In experiments on BN (hexagonal (layered), P63/mmc), the smallest direct gap is 6.42 eV (film, 300 K, photocurrent excitation spectroscopy). We ran HSE06@PBE on BN (P-6m2) (+2% biaxial strain in the (0001) plane) and found that its theoretical min. direct gap is 5.665 eV.